Formula  Symmetry  Theory  Average plasma frequency ω_p [eV]  experimental value
ZnLi6Si3  P-6m2, #187  r2SCAN+rVV10, from the Fermi surface  3.36  -
LuRhC2  Amm2  r2SCAN+rVV10, from the Fermi surface  2.94  -
6R-TaS2  R3m, #160  r2SCAN+rVV10, from the Fermi surface  3.46  TaS2 (P63/mmc): plasma energy 2.98 eV (single crystal, in the basal plane, in-plane reflectivity)
Pd3Se  I-42m, #121  r2SCAN+rVV10, from the Fermi surface  2.02  -
Ni2SrGe  P6_3/mmc, #194  r2SCAN+rVV10, from the Fermi surface  5.19  -
NiMo3B3  Cmcm, #63  r2SCAN+rVV10, from the Fermi surface  3.82  -
Nb5Te4  I4/m, #87  r2SCAN, from the Fermi surface  2.77  -
Ba3SbF4  P4/mmm, #123  r2SCAN+rVV10, from the Fermi surface  2.93  -
NiBi2Se  R-3m  r2SCAN, from the Fermi surface  3.13  -
Rh4Ni2Nb3B6  P1, #1  r2SCAN, from the Fermi surface  1.68  -
Ti2MoGa  Cmcm  r2SCAN, from the Fermi surface  3.15  -
Ga3Sr  I4_1/amd, #141  r2SCAN+rVV10, from the Fermi surface  3.68  -